Simulation summary

Crystal & Symmetry & System & Functional & Volume [Å³ per atom] & experimental value \\
\hline
Hg4SeTe3 & R3m & -0.5% uniaxial strain along [0001] & Stillinger-Weber (force field) & 32.2 & - \\
NiAs-type platinum monobismuthide & - & - & PET-OMAD-S (machine-learned potential) & 22.6 & volume = 22.13 Å³/atom (diffraction) \\